First-principles data

[r2SCAN] hexagonal HgAuYb in P-62m: calculated band-gap energy = 0.00 eV
[HSE06] trigonal Ge2SiO6 in P-31m: calculated band-gap energy = 4.28 eV
[DD-r2SCANH] tetragonal NaK2BP2 in P4/mbm: calculated band-gap energy = 2.21 eV
[HSE06] orthorhombic YSeCl in Pnma: calculated band-gap energy = 3.89 eV
[HSE06] cubic HfIn2Cl6 in Fm-3m: calculated band-gap energy = 4.11 eV
[r2SCAN+rVV10] tetragonal In2Ca3N3 in I4/mmm: calculated band-gap energy = 0.00 eV
[HSE06] CoSiP3 in P21: calculated band-gap energy = 0.76 eV
[HSE06] rhombohedral LiOCN in R3m: calculated band-gap energy = 6.33 eV
[HSE06] monoclinic Nb3Se5Br7 in P2_1/m: calculated band-gap energy = 1.89 eV
[r2SCAN+rVV10] tetragonal Bi2OS2 in P4/nmm: calculated band-gap energy = 1.08 eV [experiment: band gap 0.99 eV (tetragonal layered, CeOBiS2 type, powder, diffuse reflectance)]
[HSE06] hexagonal AlLi2O2F in P6_3/mmc: calculated band-gap energy = 8.77 eV
[rev-vdW-DF2] trigonal Bi2In3 in P-3m1: calculated band-gap energy = 0.00 eV